With PBE, we obtain for Bi2 O3 [P-3m1] a mean atomic volume of 16.2 Å^3/atom. As measured, Bi2 O3 (P-421c) has a volume of 16.91 Å³/atom (diffraction).
Calculations on ordered In0.25Sc0.25Al0.5N [Pm] with PET-OMat-S (machine-learned potential) yield a mean atomic volume of 12.7 Å^3/atom.
With PET-OMAD-S (machine-learned potential), we obtain for ordered RuGe0.25Si0.75 [R3] (-2% equibiaxial strain in (0001)) a mean atomic volume of 12.8 Å^3/atom.
Calculations on CuAlTe2 [R-3m] with PET-MAD-S 1.6 (machine-learned potential) yield a mean atomic volume of 22.7 Å^3/atom.